First-principles data

r2SCAN meta-GGA gives CClN in I4mm (at p = 4.5 GPa) a computed band gap of 4.9 eV.
rSCAN predicts that Sn<sub>2</sub>AgCo in P-3m1 (using the CoCuSn<sub>2</sub> cell parameters) has a computed band gap of 0.0 eV.
HSE12s predicts that Sn<sub>2</sub>Mg<sub>2</sub>PAs<sub>3</sub> in Cc has a computed band gap of 0.2 eV.
HSEsol gives a sheet of Pb<sub>2</sub>SSe a computed band gap of 1.8 eV.
DFT (PBEsol) predicts that Ag2Cu5 in I4/mmm (started as I4/mmm) has a computed band gap of 0.0 eV.
HSE06 hybrid DFT predicts that Rb<sub>3</sub>CsP<sub>2</sub>Cl<sub>10</sub> in Pmm2 has a computed band gap of 4.0 eV.
HSE06 hybrid DFT predicts that Zn<sub>3</sub>Mg<sub>2</sub>STe<sub>4</sub> in R3m has a computed band gap of 1.6 eV.
r2SCAN meta-GGA predicts that HgKRbTe in F-43m has a computed band gap of 2.2 eV.
r2SCAN+rVV10 gives Hg<sub>2</sub>PdCs<sub>2</sub>Cl<sub>8</sub> in C2/m (using the Tl<sub>2</sub>PdHg<sub>2</sub>Cl<sub>8</sub> cell parameters) a computed band gap of 2.0 eV.
AM05 predicts that In<sub>2</sub>CuAg<sub>2</sub> in I4mm has a computed band gap of 0.0 eV.
DFT-LDA gives Sn<sub>2</sub>BiNi<sub>4</sub>Sb in I4/mmm a computed band gap of 0.0 eV.
DD-RSH-CAM+SOC gives NbLu<sub>3</sub>O<sub>7</sub> in Cmcm (using the La<sub>3</sub>NbO<sub>7</sub> cell parameters) a computed band gap of 5.3 eV. Experiment gives unstrained NbLu3O7 (alloy, Fm-3m) a band gap of 3.8 eV (absorption edge in optical transmission).
SOGGA predicts that ScSe<sub>3</sub> in Cmcm (uniaxial strain ∥ [010]: +2.4%, transverse dimensions constant) has a computed band gap of 0.0 eV.
DFT (PBEsol) gives Al<sub>3</sub>Ti<sub>6</sub>C<sub>2</sub>N in P6<sub>3</sub>22 (-1.5% (0001) biaxial strain) a computed band gap of 0.0 eV.
HSE06 hybrid DFT gives MoAs2 in Cmc21 (at 3 GPa) a computed band gap of 0.0 eV. Experimentally, MoAs2 (C2/m) at ambient pressure has a band gap of 0 eV (a metal, no gap).
DFT-LDA gives CuHg2AlSe4 in I-42m a computed band gap of 0.0 eV.
GW (G0W0@HSE06) predicts that Al<sub>3</sub>In<sub>3</sub>P<sub>2</sub>As<sub>4</sub> in P3m1 has a computed band gap of 1.6 eV.
r2SCAN meta-GGA gives Mo<sub>8</sub>Ta in I4/mmm (at p = 6 GPa) a computed band gap of 0.0 eV.
HSE06 hybrid DFT gives Ta<sub>3</sub>V<sub>2</sub>Si<sub>4</sub> in P2<sub>1</sub>/c a computed band gap of 0.0 eV.
MS-PBEl gives TiW2Mo4Al in R3m (+2% uniaxial strain along [0001]) a computed band gap of 0.0 eV.
HISS gives B3Al5As3P5 in R3m a computed band gap of 1.6 eV.
SG4 predicts that AlSc<sub>3</sub>Te<sub>6</sub> in R-3 has a computed band gap of 0.0 eV.
DFT (PBEsol) gives InHf<sub>3</sub>C in Cmcm a computed band gap of 0.0 eV.
HSE06 hybrid DFT predicts that SrO<sub>2</sub> in Pnma (-1.6% (001) biaxial strain) has a computed band gap of 4.3 eV.
DFT (PBEsol) gives GaInSc<sub>3</sub>N<sub>5</sub> in Imm2 (-3% (001) biaxial strain) a computed band gap of 0.6 eV.
r2SCAN meta-GGA gives Ga<sub>2</sub>CoHf<sub>6</sub> in P-62m a computed band gap of 0.0 eV.
DFT (PBEsol) predicts that RhNb in P2/m has a computed band gap of 0.0 eV. When RhNb (phase not stated) is measured, the band gap is 0 eV (a metal, no gap).
r2SCAN meta-GGA predicts that AuPd<sub>3</sub>Lu in P1 (P1 configuration, 44% heteroatomic pairs) has a computed band gap of 0.0 eV.
r2SCAN meta-GGA predicts that LuY<sub>3</sub>C<sub>3</sub> in Cc (using the LuSc<sub>3</sub>C<sub>3</sub> cell parameters) has a computed band gap of 0.0 eV.
HSE06 hybrid DFT gives SbAsTe<sub>3</sub> in P2<sub>1</sub>/m (using the BiAsTe<sub>3</sub> cell parameters) a computed band gap of 0.5 eV.
SOGGA predicts that NbHfCSi in P-3m1 has a computed band gap of 0.0 eV.
DFT-LDA gives orthorhombic SiS<sub>2</sub> (uniaxial strain ∥ [001]: +2%, transverse dimensions constant) a computed band gap of 2.7 eV.